Computed values

At the LDA level, a sheet of Nb4FeSe8 [C2/m] (2 layers) (remark: doubtful) shows an E_vac − E_F of 5.67 eV. At the GGA-PBE level, rhombohedral Mg2SnSiO6 [R3] shows a heat of formation of -2.37 eV atom⁻¹. At the LDA level, the S_Sb defect in trigonal In3P2Sb [P3m1] (under +2% of biaxial strain in the (0001) plane ({111} on the underlying cubic axes), 1 in 4) (remark: doubtful: it includes the strain energy of another functional's geometry) shows a substitution energy of -0.77 eV. According to rev-vdW-DF2, a sheet of hexagonal BAs [P63/mmc] (5 layers) has an average nearest-neighbour interatomic distance of 1.956 Å, a distance between the outermost atomic planes of 14.64 Å and an average layer-to-layer distance of 3.657 Å. At the r²SCAN level, the neutral H_i defect in C15 HfZn2 [Fd-3m] (24-atom cell) (remark: doubtful: the average over energy may be far from the value at the Fermi level itself, and can even change the other way) shows a DOS near E_F (about ±0.4 eV) of 0.762 states/eV per atom. According to GGA-PBE, the Au_Mg defect in monoclinic MgSn2O3 [P21/m] (1 in 4) has a substitution energy of 5.70 eV. At the r²SCAN level, Si4C3Ge [P-4m2] shows a DOS near E_F (about ±0.4 eV) of 0.151 states/eV per atom. At the GGA-PBE level, Ti2ZrNbGe2Si6 [C222] shows a cell volume per atom of 15.5 Å³ per atom. According to HSE, the As_S defect (site 3 of 3) in trigonal SnSSe [P3m1] (1 in 12) has a calculated maximum bandgap in the neighbourhood of the Fermi energy of 0.416 eV, a calculated electronic gap between occupied and empty levels of 0.000 eV, a net spin magnetic moment per cell of 1 μB and a maximum local spin moment of 0.269 μB. Experimentally, SnSSe (alloy, P-3m1) has a band gap of 1.59 eV (nanostructure, diffuse reflectance). At the GGA-PBE level, trigonal MnCoSeTe [P3m1] shows a cell volume per atom of 18.7 Å³ per atom. At the GGA-PBE level, the neutral Sn_S defect (next to 3 Sn) in trigonal HfSnS2Se2 [P3m1] (24-atom cell) (remark: doubtful) shows a net spin magnetic moment per cell of 0.438 μB and a maximum local spin moment of 0.117 μB. According to MACE-MPA-0 (machine-learned potential), cubic ordered Mg0.25Zn0.75O [Pm-3m] has a cell volume per atom of 10.1 Å³ per atom. At the GGA-PBE level, a sheet of monoclinic Bi4Sb2STe8 [C2/m] (2 layers) shows an electron affinity of 4.42 eV. According to GGA-PBEsol, a (010)-oriented surface of orthorhombic ordered Ta0.6Nb0.4C [Immm] (6.7 Å film) has an E_surf of 1.75 J/m2. At the vdW-DF-cx level, zinc-blende HfC shows a calculated maximum bandgap in the neighbourhood of the Fermi energy of 0.215 eV and a calculated electronic gap between occupied and empty levels of 0.215 eV. At the GGA-PBEsol level, the (11-20) surface of AuCuSn2 [P-6m2] (10.8 Å film) shows a calculated band gap of 0.00 eV. At the r²SCAN level, rhombohedral La4ZrSi2O12 [R-3] shows a heat of formation of -3.52 eV atom⁻¹. At the LDA level, monoclinic TiSnSe2Te2 [Pm] shows a DOS near E_F (about ±0.4 eV) of 0.474 states/eV per atom. According to LDA, a (100)-oriented surface of monoclinic InScO3 [C2/m] (17.2 Å film) has an ionization potential (IP) of 6.33 eV. At the BLYP level, the neutral V_Si defect (site 1 of 2) in rhombohedral ordered Sr0.75Ca0.25Si2 [R32] (24-atom cell, from the pure elements) (remark: doubtful: it includes the strain energy of another functional's geometry) shows a formation energy of 0.58 eV. According to optB88-vdW, a (100)-oriented surface of tetragonal CoPdGe [P4/nmm] (3.6 Å film) (remark: doubtful: it includes the strain energy of another functional's geometry) has an E_surf of 1.63 J/m2. At the GGA-PBE level, the (100) surface of MgZnO2 [Pmmn] (7.6 Å film) shows an electron affinity of 4.34 eV. According to GGA-PBE, rhombohedral CdPbSSe [R3m] (remark: doubtful: it includes the strain energy of another functional's geometry) has a heat of formation of -0.49 eV atom⁻¹. According to HSE, a neutral S vacancy (site 1 of 2) in a sheet of Ga4TeSeS2 (32-atom cell) (remark: doubtful) has an ionization potential (IP) of 5.89 eV. At the LDA level, 2H-GaS shows a directionally averaged hole effective mass (harmonic mean) of 0.350 m_0. According to GGA-PBE, triclinic SnTiSiO6 [P1] has a cell volume per atom of 17.0 Å³ per atom. According to LDA, PtPdAlZn [Fmmm] (remark: doubtful: it includes the strain energy of another functional's geometry) has a ΔH_mix relative to PtPdZn2 (Pmmm) and PtPdAl2 (Pmmm) of -16.10 meV atom⁻¹. At the EAM (force field) level, B2 AlCo shows a polycrystalline shear modulus in the Voigt-Reuss-Hill approximation of 30.31 GPa, an E_Hill of 84.44 GPa, a ν_VRH of 0.393, a v_L (polycrystal) of 5.612 km/s, a speed of sound (shear waves, polycrystal) of 2.357 km/s and a Θ_D (elastic) of 336.9 K. Measurements on it find a Young's modulus of 294 GPa (B2) and a Debye temperature of 630 K (calorimetric, adiabatic low-temperature calorimetry). According to PW91, the neutral V_Te defect (next to 3 Bi, 1 In and 2 Sb) in a sheet of Bi2InSbTe6 (20-atom cell) has a calculated electronic gap between occupied and empty levels of 0.000 eV. At the rev-vdW-DF2 level, the neutral V_B defect (site 2 of 2) in hexagonal BN [P-6m2] (36-atom cell, B-rich) shows a formation energy of 10.00 eV. According to EAM (force field), a (010)-oriented surface of orthorhombic W2Mo [Cmmm] (19.1 Å film) has an E_surf of 2.68 J/m2. According to GGA-PBEsol, Pb substituting for Ag (8-fold site) in beta-Ag2Te [P21/c] (6.25% Pb) has a calculated electronic gap between occupied and empty levels of 0.000 eV.